DFT results

Within HSE03, AlGaNAs [P3m1, no. 156] is found to have a calculated E_gap of 0.0 eV.
Within rev-vdW-DF2, ReTiS2Te2 [P3m1, no. 156] is found to have a calculated E_gap of 0.0 eV.
Within DFT (LDA), AlB2-type YB2 [P6/mmm] (+1.5% uniaxial strain along [1-100]) is found to have a calculated E_gap of 0.0 eV. Measurements on unstrained YB2 (P6/mmm) find a band gap of 0 eV (metallic, no gap).
double perovskite TaYBa2O6 [Fm-3m, no. 225] (-1% [110] uniaxial strain) was studied in HSE06@PBE, where its calculated E_gap equals 5.1 eV. In the lab, unstrained TaYBa2O6 (Fm-3m) shows a band gap of 4.6 eV (powder, diffuse reflectance).